- Hf3Te2 (I4/mmm): rev-vdW-DF2 volume 25 Å³ per atom
- Zn2GeSiN4 (P2_1): HSE06, with r2SCAN's spin-orbit correction computed photodiode band gap 4.16 eV
- Ba3Lu2O5Te (P4/mmm): r2SCAN meta-GGA density ρ 7.18 g/cc, energy above the convex hull of competing phases -5 meV/atom, atomisation energy per atom 6.03 eV/atom
- Tl2SeBr2Cl4 (I4/m): HSEsol volume 28 Å³ per atom
- BaZr4Te8 (R-3m): r2SCAN+rVV10 incompressibility 28 GPa
- Gd3AlO6 (Cmc21): r2SCAN, for one domain at 0 K magnitude of the longitudinal piezoelectric coefficient d33 along c 1.3 pC/N
- CuZn7 (Fm-3m): r2SCAN meta-GGA shear modulus μ 12 GPa, elastic modulus (E) 36 GPa
- ferroelectric LiTaO3 (R3c): r2SCAN meta-GGA formation energy -3.0 eV/atom [measured: formation enthalpy = -1416 kJ/mol, or -2.935 eV/atom (rhombohedral, powder, 298 K, oxide melt solution calorimetry with thermochemical cycle)]
- BiCdO3 (R3), temperature: 300, mass of: Cd, mass: 65.4: Boltzmann equation in r2SCAN, with Cd's mass set to 65.4 wave-like tunneling fraction of the lattice thermal conductivity at 300 K from the Boltzmann transport equation in r2SCAN with the mass of one element altered 15.00 %, four-phonon scattering fraction for heat-carrying modes at 300 K from the Boltzmann transport equation with r2SCAN and an altered atomic mass for one element 8.0 %, κ-weighted median phonon MFP at 300 K with mass substitution on one element (Boltzmann transport, r2SCAN meta-GGA) 48.3 nm, κph,a (300 K, r2SCAN BTE, modified mass for one atomic species) 3.05 W/(m·K), κL along b at 300 K (r2SCAN, phonon BTE, modified mass for one element) 3.05 W/(m·K), c-axis lattice thermal conductivity at 300 K from the Boltzmann transport equation in r2SCAN with the atomic mass of one element altered 2.40 W/(m·K)
- Ta3B2 (P4/mbm), (110) face: r2SCAN meta-GGA γ_surf 3.6 J m⁻²
- CaYO(BO3) (Pnma): r2SCAN meta-GGA lattice thermal conductivity along the a axis at 300 K from the Boltzmann transport equation with r2SCAN 3.86 W/(m·K), b-axis lattice thermal conductivity at 300 K from the Boltzmann transport equation with r2SCAN 7.40 W/(m·K), lattice thermal conductivity along [001] at 300 K obtained by solving the BTE with r2SCAN force constants 4.24 W/(m·K), phonon mean-free-path at a normalised accumulated thermal conductivity of 0.5 at 300 K (Peierls–Boltzmann equation, r²SCAN) 19.9 nm, r2SCAN-BTE orientationally averaged lattice thermal conductivity at 300 K in the isotopically pure limit 5.28 W/(m·K), τ_4ph⁻¹/τ_tot⁻¹ for heat-carrying modes (r2SCAN-BTE, T = 300 K) 11.2 %
- Ba2GaPbN (P21/m): r2SCAN+rVV10 magnetic moment per atom 0.0 Bohr magnetons per atom
- KLi2P (P6/mmm): HSE06 hybrid DFT magnetic moment per atom 0.0 Bohr magnetons per atom
- AgMgGaSe3 (C222): r2SCAN+rVV10 magnetic moment per atom 0.0 Bohr magnetons per atom
- LaPt2B (P6_222): r2SCAN meta-GGA density ρ 12.62 g/cc, energy above the convex hull of competing phases -14 meV/atom, atomisation energy per atom 6.38 eV/atom, density of states at the Fermi level 0.26 per eV per atom
- SrPbGeO5 (C2/c): r2SCAN meta-GGA volume 14 Å³ per atom
- CdZrN2 (P3m1): G₀W₀@r2SCAN (with r2SCAN's spin-orbit coupling added) computed minimum direct band gap (G0W0+SOC) 2.18 eV, computed direct QP gap minus fundamental QP gap (G_0W_0, SOC included) 0.00 eV
- MgTiIn2 (P4/mmm), gap: HSE06, wavelength: 365, period: 100, width: 30, height: 150: Meep, on PBEsol wire-grid polarizer extinction ratio at 365 nm 41.3 dB, pass-axis transmittance of the wire grid at 365 nm 64 %
- SnSiC2 (Pna2_1): HSE06 hybrid DFT computed band gap 3.3 eV
- Pt3Ga7 (Im-3m): isotropic Eliashberg theory in r2SCAN Tc obtained from the isotropic Eliashberg equations with the r²SCAN functional 0.0 K
- Y4ZnGa3 (Imm2): r2SCAN meta-GGA formation energy -0.7 eV/atom
- yellow-phase RbSnI3 (Pnma): a photodiode's simulation (drift-diffusion, with HSE06's gap and AMSET on r2SCAN's bands) bandwidth-efficiency product (BEP) 0.00 GHz, QE (λ = 670 nm) 0.00 %
- Ca2Pd6As3 (P-62m): Meep, on r2SCAN wire-grid polarizer extinction ratio at 365 nm 19.5 dB, pass-axis transmittance of the wire grid at 365 nm 63 %
- Ca2AlTaO6 (P2_1/c): HSE06 hybrid DFT computed band gap 5.9 eV
- Cu3NiO6 (Cmmm): r2SCAN meta-GGA volume 10 Å³ per atom
- Sr3(BO3)P (P63/mmc), (11-24) surface: r2SCAN meta-GGA γ_surf 0.9 J m⁻²
- MnCo6As4 (P-6m2): r2SCAN meta-GGA density ρ 8.46 g/cc, energy above the convex hull of competing phases 78 meV/atom, atomisation energy per atom 4.04 eV/atom, density of states at the Fermi level 0.42 per eV per atom
- Sb2Te3 (R-3m): DFT-LDA density ρ 6.77 g/cc, energy above the convex hull of competing phases -29 meV/atom, density of states at the Fermi level 0.01 per eV per atom [measured: density = 6.5 g/cm³ (rhombohedral)]
- LaSm2Co (Pnma): Meep, on r2SCAN wire-grid polarizer extinction ratio at 193 nm 7.8 dB, pass-axis transmittance of the wire grid at 193 nm 24 %
- Li2BeSiS4 (I-4): r2SCAN meta-GGA density ρ 2.09 g/cc, energy above the convex hull of competing phases -12 meV/atom, atomisation energy per atom 4.15 eV/atom
- Mg2CoNb2O8 (C2/c): HSE06 hybrid DFT (remark: without scattering by spins) 300 K lattice thermal conductivity (LTC) along a from the Peierls–Boltzmann equation using HSE06 4.05 W/(m·K), lattice thermal conductivity κb at 300 K from HSE06 BTE calculations 4.28 W/(m·K), HSE06 lattice thermal conductivity κ_lat in the c direction at 300 K from the phonon Boltzmann equation 5.65 W/(m·K), mean phonon thermal conductivity κph at 300 K for isotopically pure material (Boltzmann transport, HSE06) 4.67 W/(m·K), largest principal value of the lattice thermal conductivity tensor at 300 K (HSE06, phonon BTE) 5.76 W/(m·K)
- Zr4ON3 (Cmmm): phonons alone in r2SCAN, at 300 K conduction-electron mean free path at 300 K calculated with r2SCAN plus any correction for spin-orbit interaction 3.7 nm, phonon-limited electrical resistivity at 300 K 28.86 μΩ·cm